BiSI (Pnma): theory against experiment

Density: measured: 6.75 g/cm³ (paraelectric phase I, X-ray density); 6.6 g/cm³ (paraelectric phase I); 6.87 g/cm³ (298 K, X-ray) | calculated: HSE06+D3 7.11 g/cm³; rev-vdW-DF2 5.99 g/cm³; DFT (PBE) 5.8 g/cm³; r2SCAN+rVV10 5.96 g/cm³
Volume: measured: 29.62 Å³/atom (diffraction) | calculated: HSE06+D3 28.63 Å³/atom; rev-vdW-DF2 33.99 Å³/atom; DFT (PBE) 35.08 Å³/atom; r2SCAN+rVV10 33.95 Å³/atom
Band gap: measured: 1.56 eV (optical gap, light polarised E parallel to c) | calculated: PW91 1.83 eV; r2SCAN+rVV10 1.96 eV; HSE06+D3 2.43 eV; DFT (PBE) 1.85 eV; rev-vdW-DF2 1.73 eV; HSE06@PBE 2.59 eV; hybrid DFT (HSE06) 2.42 eV; DFT (r2SCAN) 2.17 eV
Direct gap: measured: 1.63 eV (smallest direct gap, room-temperature photoluminescence peak) | calculated: HSE06@PBE 2.63 eV; hybrid DFT (HSE06) 2.58 eV; PW91 1.89 eV; DFT (PBE) 1.91 eV; DFT (r2SCAN) 2.23 eV; HSE06+D3 2.45 eV; r2SCAN+rVV10 2.02 eV
Formation energy: measured: -120 kJ/mol, or -0.42 eV per atom (formation enthalpy, at 298 K, by electromotive force measurements) | calculated: HSE06+D3 -0.482 eV/atom; DFT (PBE) -0.416 eV/atom; r2SCAN+rVV10 -0.476 eV/atom; DFT (r2SCAN) -0.475 eV/atom